Formula & Space group & Case & Method & Remark & Result & experiment \\
\hline
silver cadmium aluminum sulfide AgCd$_2$AlS$_4$ & #31 & - & hybrid DFT (HSE06) & - & calculated band gap 2.65 eV & - \\
yttrium protactinium oxide YPaO$_4$ & #12 & - & DD-RSH-CAM with spin-orbit coupling & - & calculated excess of the least direct gap over the band gap by DD-RSH-CAM 0.02 eV & - \\
europium molybdenum oxide Eu$_2$Mo$_3$O$_{12}$ & #15 & - & DFT (r2SCAN) & - & bulk modulus 65 GPa & - \\
SrCu$_2$GeSe$_4$ (031) surface & #40 & - & DFT (r2SCAN) & may be polar & surface energy 0.47 J/m² & - \\
AgTaMo2S6 & Cmc21 & element: Ag, temperature: 600, vacancies: 0 & PET-MAD corrected by r2SCAN+rVV10, by classical dynamics & - & log tracer diffusion coefficient of Ag (or its upper limit) at 600 K in the perfect crystal -4.53 log₁₀ of cm²/s; log10 of Ag's ionic conductivity (or its upper limit) at 600 K in the perfect crystal, in dynamics under a potential corrected by DFT -0.07 S/cm; activation energy of Ag's diffusion in the perfect crystal, in dynamics under a potential corrected by DFT 0.19 eV & - \\
copper zirconium nitride CuZr$_2$N$_3$ & #194 & - & DFT (r2SCAN) & - & volume 13.2 Å³ per atom & - \\
Y5TaWO12 & C2 & - & G0W0 with spin-orbit coupling & - & calculated band gap 2.80 eV & - \\
cesium gold antimonide CsAu$_4$Sb$_{12}$ & #204 & - & DFT (r2SCAN) & - & net magnetic moment 0.00 μB per atom & - \\
Ni2IrPt2 & I4mm & - & DFT (r2SCAN) & - & volume 13.3 Å³ per atom & - \\
palladium silver antimonide Pd$_5$Ag$_6$Sb & #123 & - & DFT (r2SCAN) & - & bulk modulus 131 GPa & - \\
MnCd$_5$In intermetallic & #1 & (2$\bar{1}$0) facet, slab: large & DFT (r2SCAN) & - & adsorption energy of H by r2SCAN 0.19 eV; adsorption energy of CO by r2SCAN -0.74 eV; adsorption energy of H less that of CO by r2SCAN 0.93 eV & - \\
Mg$_9$W$_{12}$(OH)$_2$S$_{24}$Cl$_{16}$ & #143 & - & DFT (r2SCAN) & - & volume 20.9 Å³ per atom & - \\
Hf$_3$Zr$_2$Hg$_2$C$_2$N$_2$ & #166 & - & DFT (r2SCAN) & - & volume 14.9 Å³ per atom & - \\
Tb$_2$Ge$_2$O$_7$ & #92 & - & r2SCAN+rVV10 & - & volume 13.1 Å³ per atom & volume 13.32 Å³/atom (diffraction) \\
lithium magnesium molybdenum nitride Li$_2$Mg$_3$Mo$_5$N$_{10}$ & #160 & - & DFT (r2SCAN) & - & net magnetic moment 0.00 μB per atom & - \\
MnAl7Nb8O31F & P1 & - & DFT (r2SCAN) & - & calculated band gap 1.13 eV & - \\